First-principles data

When TaSi₃Ge₄ in R3m, #160 is calculated with HSE, the average volume per atom is 22 Å3/atom.

We ran r²SCAN on B1 TiC and found that its average volume per atom is 10 Å3/atom. In experiments on it, the volume is 10.13 Å³/atom (diffraction).

We ran PET-OMat-S (machine-learned potential) on Ti6O in P-31m and found that its average volume per atom is 15 Å3/atom. When it is measured, the volume is 15.43 Å³/atom (diffraction).

We ran SevenNet-0 (machine-learned potential) on the Mo-Cu-Al compound MoCu₂Al in P6₃/mmc, #194 and found that its average volume per atom is 14 Å3/atom.

We ran SevenNet-0 (machine-learned potential) on iron cobalt nickel nitride (FeCo₂NiN) in P4/mmm, #123 and found that its average volume per atom is 10 Å3/atom.

When Ge2SiC in P-4m2 is calculated with GFN1-xTB (tight binding), the average volume per atom is 18 Å3/atom.

We ran AM05 on CsSnGaF6 in P1 and found that its average volume per atom is 19 Å3/atom.

We ran r²SCAN on cadmium mercury zinc telluride (CdHg₃Zn₂Te₆) in P3m1, #156 and found that its average volume per atom is 33 Å3/atom.

We ran HSE on nickel platinum boride (NiPtB₂) in I4̄m2, #119 (under 4.5 GPa pressure) and found that its average volume per atom is 12 Å3/atom.

We ran PET-MAD-S 1.6 (machine-learned potential) on gold cobalt telluride (AuCoTe₂) in P6₃/mmc, #194 and found that its average volume per atom is 24 Å3/atom.

We ran LDA on Sn3SiO8 in Cmmm and found that its average volume per atom is 11 Å3/atom.

We ran HSEsol on the Ca-Ga compound CaGa₃ in Pm3̄m, #221 and found that its average volume per atom is 19 Å3/atom.

We ran BEEF-vdW on MgSiPAs in I212121 and found that its average volume per atom is 23 Å3/atom.

We ran GGA-PBEsol on CuPtF6 in R-3 (+1% uniaxial strain along [0001]) and found that its average volume per atom is 12 Å3/atom. In experiments on unstrained CuPtF6 (P-1), the volume is 12.28 Å³/atom (diffraction).

We ran GGA-PBEsol on LiHTe in P2₁/m, #11 and found that its average volume per atom is 19 Å3/atom.

When SbF₃ in Cmcm, #63 is calculated with HSE06+D3, the average volume per atom is 15 Å3/atom. Experimentally, SbF3 (Ama2) has a volume of 16.76 Å³/atom (diffraction).